Simulation summary

r²SCAN run on Ca4PBr5 in C2/m finished: volume = 31 Å^3/atom
r2SCAN+rVV10 run on NiSbAs in P2_13 finished: crystal density = 7.90 g/cc, E_compound − E_competing phases = 31 meV/atom, crystal binding energy relative to isolated atoms = 3.81 eV atom⁻¹, density of states at the Fermi energy = 0.26 per eV per atom
r²SCAN run on KCuZrS3 in Cmcm finished: calculated direct gap E_g^dir = 0.85 eV [experimental value: band gap 1.4 eV (powder, diffuse reflectance)]
Boltzmann equation in r2SCAN+rVV10 run on AlGeTe3 in R-3, temperature: 300 finished: κ_l,avg (300 K, phonon BTE, r2SCAN) = 3.84 W m-1 K-1, 300 K lattice thermal conductivity (LTC) in the lowest-κ direction from r2SCAN Boltzmann transport calculations = 1.14 W m-1 K-1, anisotropy factor κ_lat(max)/κ_lat(min) at T = 300 K from the BTE with the r2SCAN meta-GGA = 4.56, mean fractional phonon linewidth ⟨Γ/ω⟩ at T = 300 K from vdW-corrected r²SCAN = 2.2 %, proportion of κ_lat due to interband phonon tunnelling at 300 K (r2SCAN with vdW interactions) = 3.17 %
r²SCAN run on 10H-ZnS in P63mc finished: crystal density = 4.13 g/cc, E_compound − E_competing phases = -599 meV/atom, crystal binding energy relative to isolated atoms = 3.19 eV atom⁻¹ [experimental value: ZnS (phase not stated): density 4.04 g/cm³, cohesive energy 3.16 eV per atom]
r²SCAN run on Zr2GaC in P6_3/mmc finished: formation energy per atom = -0.8 eV atom⁻¹
r²SCAN run on LiTlPbO4 in Imma finished: r2SCAN Boltzmann-transport lattice thermal conductivity κ_l along the best-conducting direction at 300 K = 3.70 W m-1 K-1
r2SCAN+U run on Cu3MgV4O14 in P1 finished: calculated direct gap E_g^dir = 2.17 eV